- BNbO4 [F-43m]: LDA (remark: doubtful) hole conductivity effective mass (directional harmonic mean) 1.902 m₀
- cinnabar (mercuric sulfide) [P3221]: HSE06+D3(BJ) calculated VBM–CBM gap 2.09 eV; vs lab value: band gap = 2.0 eV (red form)
- Ru4PtAl5 [P4/mmm]: LDA mean density of states in a window of roughly ±0.2 eV centred on E_F 0.598 states/eV per atom
- NiAl4Ga [P4/mmm]: HSE06 cell volume per atom 16.5 A^3/atom
- VMoTaO6 [P42nm]: PBEsol+DMFT (remark: not the ground state) maximum long-time d-shell magnetic moment in the paramagnetic phase 1.954 μ_B, maximum instantaneous local moment of a d shell 2.191 μ_B
- BaAu2SiTe3Se [P1], uniaxially strained by -1.6% along [100]: GW (G₀W₀@HSE06) calculated E_g^dir 1.571 eV
- zincblende aluminum antimonide: PBEsol+D3(BJ) cell volume per atom 28.8 A^3/atom; vs lab value: volume = 28.86 Å³/atom (diffraction)
- SrAg2GeSi [I4mm]: r2SCAN c-axis resistivity–mean free path product 12.67 10⁻¹⁶ Ω m²
- Al3PSb2 [I-4m2], biaxial ε_∥ = -1%, (110) plane: PBEsol (remark: without LO-TO splitting) ω_max(Γ) 381 cm⁻¹
- ordered LiIn0.5Ga0.5Se2 [I-4]: r2SCAN ΔE_f -1.05 eV/atom
- ordered Hf0.5Ti1.5Pd [P4mm]: vdW-DF-cx mean density of states in a window of roughly ±0.2 eV centred on E_F 0.694 states/eV per atom
- Zr4TiCu [P4/mmm]: r2SCAN cell volume per atom 20.3 A^3/atom
- LaScGe2 [Amm2]: PBEsol minimum optical phonon frequency ω_min at the Γ point (imaginary modes negative) 111.0 cm⁻¹, electron-phonon coupling constant λ 0.443, electronic MFP λ_e (T = 300 K) 3.609 nm
- LiYSe2 [P-3m1]: WC calculated E_g^dir 2.121 eV
- Cd2PbS2Te [I-4m2], with the lattice vectors of Cd2HgS2Te: PBEsol minimum optical phonon frequency ω_min at the Γ point (imaginary modes negative) -35.27 cm⁻¹
- Y3Fe2Zn [P4/mmm]: PBEsol (remark: doubtful: it relaxed to a cell whose proportions differ from the given one's by over 8%) K_0 68 GPa